Calculations on the (1 0 0) facet of SrBiO2Cl [Cmcm] (slab thickness = 8.5 Å) with GGA-PBEsol yield a computed minimum direct band gap of 1.629 eV. Measurements on bulk SrBiO2Cl (Cmcm) find a band gap of 3.5 eV (powder).
Calculations on a two-dimensional crystal of Mo2SSe3 [Cm] (1-layer-thick film) with PBE+D3(BJ) yield a computed minimum direct band gap of 1.573 eV.
Calculations on the (0 0 1) facet of AlSc2N3 [I4/mmm] (slab thickness = 13.1 Å) with GGA-PBE yield a computed minimum direct band gap of 0.176 eV.
With LDA, we obtain for a two-dimensional crystal of GeBiSbTe4 [R3m] (2-layer stack) a computed minimum direct band gap of 0.457 eV. When bulk GeBiSbTe4 (trigonal, R-3m) is measured, the band gap is 0.2 eV.
With HSE06@PBE, we obtain for Al6P4SbAs [Cm] a computed minimum direct band gap of 1.751 eV.
With HSE06@PBE, we obtain for NaSb [P2_1/c] a computed minimum direct band gap of 0.981 eV. Measurements on NaSb (P21/c) find a band gap of 0.82 eV.
With HSE06@PBE, we obtain for the (100) surface of InAlN2 [Pna21] (8.6 Å film) a computed minimum direct band gap of 2.194 eV. In the lab, Al0.5In0.5N (alloy, wurtzite, P63mc) shows an optical gap of 2.56 eV (film, sputtered on sapphire, degenerate n-type 10^20-10^21 cm-3, Burstein-Moss shifted).
Calculations on a (111) film of SrF2 (about 10 Å thick) with HSE06 yield a computed minimum direct band gap of 8.197 eV.
Calculations on the (0 1 0) facet of BaNCSCl [P2_1/m] (slab thickness = 6.9 Å) with PBE0@PBE yield a computed minimum direct band gap of 5.878 eV.
Calculations on a sheet of TiSn2S6 [C2/m] (1 layer) with GGA-PBEsol yield a computed minimum direct band gap of 0.894 eV.
Calculations on the (1 0 0) facet of GeSiN2O [P2_1] (slab thickness = 9.6 Å) with HSE06@PBE yield a computed minimum direct band gap of 4.545 eV.
With GGA-PBE, we obtain for zinc-blende SiGe a computed minimum direct band gap of 1.724 eV.
Calculations on the (1 1 0) facet of orthorhombic tridymite (SiO2) [C222_1] (slab thickness = 13.0 Å) with HSE06@PBE yield a computed minimum direct band gap of 3.937 eV. When bulk SiO2 (P42/mnm) is measured, the optical gap is 8.75 eV (single crystal, 290 K, optical absorption threshold).
Calculations on the (001) surface of beta-PtI2 [P21/c] (6.8 Å film) with HSE06@PBE yield a computed minimum direct band gap of 1.006 eV.
Calculations on the (100) surface of theta-Al2O3 [C2/m] (17.4 Å film) with HSE06 yield a computed minimum direct band gap of 6.272 eV. Measurements on bulk Al2O3 (sapphire, R-3c) find a band gap of 9.0 eV (300 K).
Calculations on a sheet of SiGe3H (with Br for the outermost H) with HSE06 yield a computed minimum direct band gap of 0.946 eV.